compound & space group & system & method & remark & result & expt. \\
\hline
Fe$_2$P$_2$O$_7$ & No. 14 & $\mathrm{Cu_{i}}^{×}$ defect, 44-atom cell & r2SCAN+rVV10 & - & theoretical largest gap near E$_F$ 0.310 eV; theoretical HOMO-LUMO gap 0.151 eV & - \\
In$_2$Ga$_3$AlAs$_6$ & No. 3 & $\mathrm{Sn_{Ga}}$ defect (site 1 of 2), 1 in 6 & HSE06 & - & theoretical largest gap near E$_F$ 0.719 eV; theoretical HOMO-LUMO gap 0.000 eV & - \\
Sn4GeTe5 & C2/m & neutral Sn-on-Te antisite (site 3 of 3), 30-atom cell & HSE06 & - & theoretical largest gap near E$_F$ 0.296 eV; theoretical HOMO-LUMO gap 0.000 eV & - \\
w-BN & - & $\mathrm{Cl_{N}}$ defect, 1 in 36 & HSE06 & - & theoretical largest gap near E$_F$ 4.798 eV; theoretical HOMO-LUMO gap 0.269 eV; net spin magnetic moment per cell 2 Bohr magnetons; largest local spin magnetic moment μ$_{spin}$ 0.199 Bohr magnetons & undoped BN (hexagonal, P63/mmc): band gap 6.4 eV (approximate) \\
orthorhombic Bi$_2$SiO$_5$ & No. 36 & $\mathrm{Ge_{Bi}}$ defect, 1 in 8 & SCAN0 & - & theoretical largest gap near E$_F$ 3.263 eV; theoretical HOMO-LUMO gap 3.263 eV; net spin magnetic moment per cell 1 Bohr magnetons; largest local spin magnetic moment μ$_{spin}$ 0.359 Bohr magnetons & - \\
Ba4Ta2O9 & P63/m & Bi substituting for Ta, 1 in 4 & HSE06 & - & theoretical largest gap near E$_F$ 4.005 eV; theoretical HOMO-LUMO gap 4.005 eV & - \\
Al3B5N5P3 & P1 & neutral P vacancy (next to 4 B), 32-atom cell & sX-LDA & - & theoretical largest gap near E$_F$ 0.864 eV; theoretical HOMO-LUMO gap 0.743 eV; net spin magnetic moment per cell 1 Bohr magnetons; largest local spin magnetic moment μ$_{spin}$ 0.317 Bohr magnetons & - \\
In5SnSb3Te & P1 & neutral Sb vacancy (site 1 of 3), 30-atom cell & r2SCAN & - & theoretical largest gap near E$_F$ 0.272 eV; theoretical HOMO-LUMO gap 0.000 eV & - \\
wurtzite GaP & No. 186 & - & HSE06 & - & theoretical largest gap near E$_F$ 2.142 eV; theoretical HOMO-LUMO gap 2.142 eV & GaP (wurtzite, P63mc): band gap 2.13 eV (nanostructure, 4 K) \\
bromellite (BeO) & - & $\mathrm{Se_{Be}}$ defect, 1 in 36 & DD-r2SCANH & doubtful & theoretical largest gap near E$_F$ 5.028 eV & undoped BeO (wurtzite, P63mc): band gap 10.6 eV \\
vacancy-ordered double perovskite Cs$_2$TeBr$_6$ & - & - & r2SCAN+D4 & - & theoretical largest gap near E$_F$ 2.184 eV; theoretical HOMO-LUMO gap 2.184 eV & optical gap 1.9 eV (powder, absorption edge) \\
NiCdF$_6$ & No. 148 & $\mathrm{Ag_{Cd}}$ defect, 1 in 4 & HSE06 & doubtful & theoretical largest gap near E$_F$ 1.272 eV & - \\
CaCrP2O7 & P-1 & - & HSE06 & not the ground state & theoretical largest gap near E$_F$ 4.149 eV; theoretical HOMO-LUMO gap 4.149 eV; largest local spin magnetic moment μ$_{spin}$ 3.316 Bohr magnetons & - \\
Mg$_2$AuGaSe$_4$ & No. 121 & $\mathrm{Mg_{Au}}^{×}$ defect, 32-atom cell & HSE06 & - & theoretical largest gap near E$_F$ 1.794 eV; theoretical HOMO-LUMO gap 0.000 eV & - \\
MgInGaO$_4$ & No. 74 & - & r2SCAN & - & theoretical largest gap near E$_F$ 2.638 eV; theoretical HOMO-LUMO gap 2.638 eV & - \\
Ta2O5 & Cmmm & Sc substituting for Ta, 1 in 12 & PBEsol & doubtful: the moment doesn't fit the electron count, so bands are partly filled on this k-mesh & theoretical largest gap near E$_F$ 2.330 eV; theoretical HOMO-LUMO gap 0.000 eV & undoped Ta2O5 (phase not stated): band gap 3.9 eV \\